Computed values

When Pt3Zn3Al2 (Pm) is calculated with r2SCAN+SOC, the electronic density of states near the Fermi level (within about 0.4 eV) is 0.281 states/eV per atom.

When neutral tantalum on the niobium site (site 1 of 2) in Ta₂Nb₄C₃ (tantalum niobium carbide) (C2/m) (27-atom host supercell, chemical potentials taken from the elemental phases) is calculated with DFT (PBEsol), the E_f is -0.15 eV.

We ran DFT (PBEsol) on O substituting for N in Fe3PdN (Pm-3m) (12.5% O) and found that its electronic density of states near the Fermi level (within about 0.4 eV) is 0.931 states/eV per atom, its near-EF spin polarization is -55.56 %, its total spin moment per cell is 63.61 μ_B and its maximum spin magnetic moment on a single atom is 2.568 μ_B.

We ran DFT (PBE) on a neutral aluminum vacancy (next to 2 Co and 6 Ni) in CoNi₂Al₃ intermetallic (Cmmm) (24-atom host supercell, chemical potentials taken from the elemental phases) and found that its E_f is 2.63 eV.

We ran r2SCAN meta-GGA on a nanosheet of Bi1 S3 Sb1 and found that its unit-cell parameter a is 3.931 Å, its b lattice parameter is 7.204 Å and its vertical height h between the lowest and highest atoms is 6.498 Å.

We ran DFT-LDA on a (0001)-oriented surface of FeCo₂ intermetallic (P3̄m1) (18.5 Å thin film) and found that its net magnetic moment μ is 1.85 μB per atom.

When a (112̄0)-oriented surface of ZrRuN₂ (zirconium ruthenium nitride) (R3̄m) (4.9 Å thin film) is calculated with DFT (PBEsol), the surface energy γ is 3.19 J m-2.

We ran DFT (PBE) on Br2 Cl9 I1 Li12 (C2/m) and found that its density is 2.571 g/cm^3, its mean nearest-neighbour distance is 2.578 Å, its unit-cell parameter a is 6.493 Å, its b lattice parameter is 11.25 Å, its length of lattice vector c is 12.38 Å and its lattice angle β of the conventional cell is 100.1 deg.

When neutral interstitial hydrogen in Al1 B3 N4 (Pm) (cell size N_atoms = 32) is calculated with rev-vdW-DF2, the calculated widest band gap in the vicinity of the Fermi level is 2.599 eV and the calculated energy gap between occupied and unoccupied states is 0.000 eV.

We ran DFT (PBEsol) on MnAu2Al (Fm-3m) and found that its calculated E_gap is 0.00 eV.

When a neutral scandium vacancy (site 1 of 2) in Sc₂InN₃ (scandium indium nitride) (P3̄m1) (cell size N_atoms = 36) is calculated with DFT (PBE), the mean outward NN displacement Δr around the defect is 0.164 Å and the maximum host-atom displacement Δr_max is 0.177 Å.

We ran LAK on a (010)-oriented surface of cotunnite-type PbF₂ (3.9 Å thin film) (remark: doubtful: it includes the strain energy of another functional's geometry) and found that its surface energy γ is 0.34 J m-2.

When a (100)-oriented surface of ferroelectric orthorhombic ZrO₂ (8.0 Å thin film) is calculated with SevenNet-l3i5+D3(BJ) (machine-learned potential), the surface energy γ is 1.45 J m-2. Measurements on ZrO2 (amorphous) find a mean surface energy of 0.7 J/m² (surface enthalpy, derived from experimental data).

When a nanosheet of Hf1 Pt1 S2 Se2 (Pm) (1-layer-thick film) is calculated with rev-vdW-DF2, the effective mass of electrons is 0.41 m0.

When a neutral Pd vacancy in PdTeSe (P3m1) (27-atom cell) is calculated with DFT (PBEsol), the mean outward NN displacement Δr around the defect is 0.241 Å and the maximum host-atom displacement Δr_max is 0.375 Å.

When a (001)-oriented surface of pyrite CuS₂ (5.7 Å thin film) is calculated with DFT (PBE) (remark: doubtful: it includes the strain energy of another functional's geometry), the surface energy γ is 0.11 J m-2.

We ran PBE0@PBE on a sheet of Sb2S3 (Pnma) (1 layer) and found that its ionization potential (IP) is 6.07 eV.

When VNbO₄ (vanadium niobium oxide) (I4₁md) is calculated with SevenNet-l3i5 (machine-learned potential), the C44 is 41.58 GPa and the polycrystalline Poisson's ratio ν (Hill average) is 0.354.

We ran r2SCAN+D3(BJ) on a neutral O vacancy (3-fold site) in NaTiO2 (R3m) (28-atom cell) and found that its electronic density of states near the Fermi level (within about 0.4 eV) is 0.455 states/eV per atom.

We ran HSE06 hybrid DFT on rhombohedral CrBr₃ and found that its net magnetic moment μ is 0.75 μB per atom. When it is measured, the saturation moment per atom is 0.75 μB (BiI3 type, saturation magnetization, easy axis c).

When a (110)-oriented film of Al₂Cu intermetallic (thickness: approx. 12 Å) is calculated with DFT (PBEsol), the electronic density of states near the Fermi level (within about 0.2 eV) is 0.343 states/eV per atom.

When a (001)-oriented film of Mg₂Zn intermetallic (thickness: approx. 14 Å) is calculated with DFT-LDA, the electronic density of states near the Fermi level (within about 0.2 eV) is 0.366 states/eV per atom.

We ran DFT (PBEsol) on cubic GaSb and found that its ΔEf is -0.12 eV/atom. Experimentally, it has a formation enthalpy of -41.9 kJ/mol.

When the (11-20) surface of TaNbMo3 (R3m) (9.1 Å film) is calculated with revPBE (remark: doubtful: it includes the strain energy of another functional's geometry), the surface energy γ is 2.67 J m-2.